Compound  Symmetry  System  Method  Remark  Result  experiment
SiGe  P-3m1  ε_biax = +1.5% in the (0001) plane  GGA-PBE  without LO-TO splitting  highest-frequency Γ mode without LO–TO splitting 449 cm⁻¹  Si0.5Ge0.5 (diamond-type random alloy, Fd-3m): highest zone-centre phonon 490 cm⁻¹ (film, 300 K, Raman scattering)
Cl  -  two-dimensional crystal  LDA  -  E_vac − EF 6.46 eV  -
NbZr2TaO8  P-4m2  under an applied pressure of 5 GPa  GGA-PBE  doubtful  near-Fermi-level density of states (DOS, window half-width ≈ 0.4 eV) 0.521 states/eV per atom  -
BiFeO3  P4mm  -  rev-vdW-DF2  -  computed bandgap energy 0.43 eV  -
Nb2Ta2CN3  I4/mmm  under an applied pressure of 7.5 GPa  LAK  -  computed bandgap energy 0.00 eV  -
BeCd3Se3Te  P3m1  -  r²SCAN  without LO-TO splitting  highest-frequency Γ mode without LO–TO splitting 498 cm⁻¹  -
Al5Zn2  C2/m  ε_biax = +1.5% in the (001) plane  GGA-PBE  -  near-Fermi-level density of states (DOS, window half-width ≈ 0.2 eV) 0.377 states/eV per atom; direction-averaged in-plane stress σip (positive for tension) 1.767 GPa  -
Sn4Ge3  C2/m  -  SCAN  -  near-Fermi-level density of states (DOS, window half-width ≈ 0.2 eV) 0.441 states/eV per atom  -
Ge2SeTe  -  two-dimensional crystal, uniaxially strained in-plane by +2%, normal to a shortest lattice vector  r2SCAN+rVV10  -  IP 4.35 eV  -
AuCu3-type YTl3  Pm-3m  -  r²SCAN  doubtful  near-Fermi-level density of states (DOS, window half-width ≈ 0.2 eV) 0.458 states/eV per atom  -
ideal beta-cristobalite GeO2  -  -  LDA  -  lowest ω_opt(Γ) (< 0 if imaginary) -147.0 cm⁻¹; mean clamped-ion dielectric constant 2.356; mean long-wavelength refractive index 1.535; Δn (ne − no) 0.000  GeO2 (P42/mnm): electronic permittivity 4.1 (in the basal plane); GeO2 (amorphous): refractive index 1.607 (at 589 nm); GeO2 (hexagonal, P3121): size of the birefringence 0.04
YLa3N  Pm-3m  -  r²SCAN  doubtful: it includes the strain energy of another functional's geometry  formation enthalpy -0.57 eV per atom  -
InTe  P6_3/mmc  ε_biax = -2.4% in the (0001) plane  PBE+D3(BJ)  -  atomic volume 34.1 A^3/atom  unstrained InTe (Fm-3m): volume 29.22 Å³/atom (diffraction)
Fe8ZnMn3O16  R3m  -  PBE+U  -  magnetization M 0.89 μB/atom  -
Co2PdPtCu4  P4mm  -  SevenNet-0 (machine-learned potential)  without LO-TO splitting  highest-frequency Γ mode without LO–TO splitting 236 cm⁻¹  -
GeSi2O6  C222  ε_biax = -1.6% in the (001) plane  GGA-PBE  -  direction-averaged in-plane stress σip (positive for tension) -1.550 GPa  -
ZrCS  C2/m  ε_biax = +2% in the (001) plane  GGA-PBE  -  atomic volume 15.6 A^3/atom  -
ZnBaF4  Cmc2_1  -  AM05  doubtful  harmonic mean of the directional hole effective masses 2.696 m_e  -
paratellurite (TeO2)  -  ε_biax = -1.6% in the (001) plane  HSE06@PBE  -  computed minimum direct band gap 4.061 eV  unstrained TeO2 (alpha-TeO2 (paratellurite), P41212): smallest direct gap 3.79 eV (powder, diffuse reflectance spectroscopy)
hexagonal WN  P-6m2  under an applied pressure of 8 GPa  GGA-PBEsol  -  near-Fermi-level density of states (DOS, window half-width ≈ 0.2 eV) 0.475 states/eV per atom; Fermi velocity averaged over the Fermi surface 7.538 10⁵ m/s  -
In5AlP6  P3m1  -  GFN1-xTB (tight binding)  -  Voigt–Reuss–Hill shear modulus 26.17 GPa; VRH-averaged elastic modulus E 69.56 GPa; elastic tensor component C11 103.8 GPa; elastic tensor component C12 50.93 GPa; elastic tensor component C13 43.06 GPa; elastic tensor component C33 130.1 GPa  -
Zr3HfO8  Pmm2  -  HSE06@PBE  -  computed bandgap energy 6.15 eV  -
CuNi2Mn  Cmmm  uniaxial strain ∥ [100]: +1%, transverse dimensions constant  LDA  -  largest single-site spin moment (m_max) 2.637 μB; strain energy 1.120 meV per atom; applied uniaxial stress (σ > 0 for tension) 3.413 GPa  -
Ni3Pd3GeSi2  P-6  ε_biax = +1.6% in the (0001) plane  GGA-PBE  -  computed bandgap energy 0.00 eV  -
LiSbOS  R3m  -  vdW-DF-C09  -  atomic volume 16.1 A^3/atom  -
Sn6In3PdAu2  Cm  ε_biax = +1.5% in the (100) plane  GGA-PBEsol  -  atomic volume 25.1 A^3/atom  -
InSc2Y2N5  R3m  -  PET-OMat-S (machine-learned potential)  -  bulk modulus 167 GPa  -
WMoN2  Pmm2  +2% uniaxial strain along [100]  GGA-PBEsol  doubtful: the average over energy may be far from the value at the Fermi level itself, and can even change the other way  near-Fermi-level density of states (DOS, window half-width ≈ 0.2 eV) 0.519 states/eV per atom  -
Ga6AlScO12  P1  ε_biax = -0.75% in the (001) plane  PET-MAD-S 1.6 (machine-learned potential)  -  strain energy 1.157 meV per atom; direction-averaged in-plane stress σip (positive for tension) -2.241 GPa  -
rutile TiO2  -  -  PW91  -  computed bandgap energy 1.84 eV  band gap 3.0 eV (rutile)
In2Zn2Na  I4/mmm  -  LDA  -  near-Fermi-level density of states (DOS, window half-width ≈ 0.2 eV) 0.328 states/eV per atom  -
Cd2SeTe  P3m1  -  LDA  doubtful: the gap is so narrow that the bands may be crossed or inverted  computed bandgap energy 0.10 eV  -